Simulation summary

Calculations on NaCuTiSe3 (Cmcm) with HSE06 yield a volume of 20.7 Å³ per atom.
Calculations on HfSiO$_{4}$ (I4$_{1}$/amd) with r2SCAN yield a volume of 10.8 Å³ per atom. As measured, it has a volume of 10.73 Å³/atom (diffraction).
Calculations on Li$_{5}$BiO$_{5}$ (C2/m) with r2SCAN yield a volume of 10.5 Å³ per atom. Experiment gives Li5BiO5 (Cm) a volume of 10.52 Å³/atom (diffraction).
With r2SCAN, we obtain for NiNbTe$_{2}$ (Pmna) a volume of 23.8 Å³ per atom.